Simulation summary

formula; space group; case; experimental value; functional; remark; result
wurtzite AlAs; -; +2.4% [0001] uniaxial strain; unstrained AlAs (F-43m): band gap 2.16 eV (298 K); PBEsol; -; calculated VBM–CBM gap 1.4 eV
Nb6C2N; P312, no. 149; -; -; LDA; -; E_form -0.8 eV/atom
ZnGa2SnN4; Pmm2; -; -; PBEsol; -; volume 12 Å³ per atom
In4AlAsSb4; R3m, no. 160; -; -; PBEsol; -; E_form -0.1 eV/atom
Y3CuO6; P2/m, no. 10; -; -; r2SCAN; -; E_form -3.1 eV/atom
1T-SiTe2; -; -1% [11-20] uniaxial strain; -; rVV10; -; "density of states within about 0.2 eV of the Fermi energy 0.521 states/eV per atom; average Fermi velocity 5.051 10⁵ m/s; strain energy 0.337 meV per atom; stress along the uniaxial loading direction (positive for tension) -0.457 GPa"
Au5Ag; Cmmm, no. 65; -0.5% [010] uniaxial strain; -; r2SCAN; -; volume 17 Å³ per atom
KAg3ZrSe4; P-43m, no. 215; -; -; LDA; -; "mh* (harmonic average over directions) 0.588 mₑ; single-crystal elastic constant C11 61.14 GPa; single-crystal elastic constant C12 30.15 GPa; single-crystal elastic constant C44 -0.91 GPa"
MgZn3O4; P-43m; at 8 GPa; Mg0.25Zn0.75O (alloy, wurtzite, P63mc): band gap 3.8 eV (film, 300 K, optical absorption); DD-r²SCANH; -; calculated minimum direct energy gap 4.069 eV
PtZn2Al; P4/mmm; -; -; HSE06; -; density of states within about 0.4 eV of the Fermi energy 0.223 states/eV per atom
normal spinel MgAl2O4; -; -; -; LDA; -; calculated minimum direct energy gap 5.341 eV
Ta2AuAl; I4/mmm, no. 139; -; -; SevenNet-l3i5 (machine-learned potential); -; lowest q = 0 optical phonon frequency ν_opt (minus sign if imaginary) 93.22 1/cm
D03 Cu3Al; -; +2% [001] uniaxial strain; -; PBEsol; doubtful: the k-mesh, or the interpolation on it, may be too coarse; "strain energy 1.059 meV per atom; stress along the uniaxial loading direction (positive for tension) 0.554 GPa"
Be2HgZnS4; P3m1, no. 156; -; -; PBEsol; -; calculated VBM–CBM gap 1.1 eV
Co3Si; P6_3/mmc, no. 194; (10-10) biaxial strain, ε∥ = +3%, ε⊥ = 0; -; PBEsol; -; lowest q = 0 optical phonon frequency ν_opt (minus sign if imaginary) 19.64 1/cm
L21 MnPd2In; -; -1.5% equibiaxial strain in (001); -; MACE-MPA-0 (machine-learned potential); -; "strain energy -0.519 meV per atom; average in-plane stress (tensile positive) 0.326 GPa"